Simulation summary

Crystal & Symmetry & Case & Functional & Remark & Result & lab value \\
\hline
B2 NiMn & Pm-3m & - & r2SCAN & - & energy of formation -0.31 eV per atom & - \\
ZrTaC$_{2}$ & #164 & SL with (m, n) = (3, 3) & r2SCAN & - & bulk modulus 281 GPa & - \\
Y$_{3}$ZnN & #221 & - & HISS & - & theoretical band gap 0.00 eV & - \\
CaMgSn$_{2}$O$_{6}$ & #12 & SL with (m, n) = (2, 2) & PBEsol & - & static permittivity 28.5 & - \\
LaAlTeSe & #6 & SL with (m, n) = (1, 1) & RPA@r2SCAN & - & energy of formation -1.33 eV per atom & - \\
CuAsSe & #62 & - & MACE-MPA-0 (machine-learned potential) & - & energy of formation -0.13 eV per atom & - \\
CoNiPt$_{2}$ & #47 & SL with (m, n) = (1, 1) & EAM (force field) & - & volume 12.8 Å³ per atom & - \\
Ba2CrWNi2As4 & C222 & 1 + 1 superlattice & PBEsol & - & energy of formation -0.57 eV per atom & - \\
fluorite-type tin dioxide & - & - & HSE06 & - & theoretical band gap 1.82 eV & SnO2 (P42/mnm): band gap 3.6 eV (300 K, optical) \\
Cd2Hg2SeTe3 & P3m1 & 4 + 4 superlattice & Stillinger-Weber (force field) & - & volume 32.3 Å³ per atom & - \\
SrAuSi & P-6m2 & - & r2SCAN+D3(BJ) & - & density of states within about 0.4 eV of the Fermi level 0.496 states/eV per atom & - \\
Sc3TiNiPt & P4/mmm & 1 + 1 superlattice & AM05 & doubtful: it includes the strain energy of another functional's geometry & energy of formation -0.50 eV per atom & - \\
LaCdSi & #109 & - & r2SCAN & - & energy of formation -0.56 eV per atom & - \\
CrMoP$_{2}$ & #164 & SL with (m, n) = (1, 1) & LDA & - & energy of formation -0.67 eV per atom & - \\
Hf2Ru & P4/mmm & - & PBEsol & - & energy of formation -0.50 eV per atom & - \\
TiZnMg$_{2}$ & #123 & - & LDA & doubtful: it includes the strain energy of another functional's geometry & energy of formation 0.03 eV per atom & - \\